MgZnPI (P3m1), (11-20) surface, 8.5 Å film; optB88-vdW; calculated E_g^dir: 1.821 eV
(110) pyrite-type ZnSe2 surface, 8.8 Å thick film; HSE06@PBE; calculated E_g^dir: 1.842 eV
NbTaLi2O6 (R-3, no. 148); AM05; calculated E_g^dir: 2.926 eV
(001) beta-TaNO surface, 10.3 Å thick film; HSE06@PBE; calculated E_g^dir: 3.161 eV; vs lab value: bulk TaNO (P21/c): smallest direct gap = 2.67 eV (powder, optical)
CdBa2As2 (Cmc2_1, no. 36); PBE; calculated E_g^dir: 0.512 eV
Au2RbCsSe2 (Amm2, no. 38); HSE06@PBE; calculated E_g^dir: 2.723 eV
(11-20) ordered Sn0.25Ge0.75 surface (R3m, no. 160), slab thickness 8.3 Å, H-passivated; r2SCAN; calculated E_g^dir: 1.209 eV
ordered Hf0.5Zr0.5S2 (C2/m, no. 12), free-standing 2D crystal, 1-layer slab; PBE0@PBE; calculated E_g^dir: 2.798 eV
(110) B3 AlSb surface, 6.5 Å thick film; vdW-DF-C09 (remark: doubtful: the gap is so narrow that the bands may be crossed or inverted); calculated E_g^dir: 0.457 eV; vs lab value: bulk AlSb (F-43m): smallest direct gap = 2.22 eV
InTaS2Se2 (Pm), sheet, 1 layer; HSE06@PBE; calculated E_g^dir: 1.100 eV
(110) rocksalt CaSe surface (Fm-3m, no. 225), 10.4 Å thick film; LDA; calculated E_g^dir: 1.469 eV; vs lab value: bulk CaSe (NaCl type, Fm-3m): smallest direct gap = 4.9 eV (single crystal, 2 K, direct gap at X point)
β-TeO2, free-standing 2D crystal, 2L; HSE06@PBE; calculated E_g^dir: 3.401 eV; vs lab value: TeO2 (Pbca): band gap = 3.66 eV (nanostructure, 2 layers, scanning tunnelling spectroscopy)